Computed values

- Na4P2O7 (P212121): r2SCAN meta-GGA volume 13 A^3/atom; vs lab value: volume = 13.09 Å³/atom (diffraction)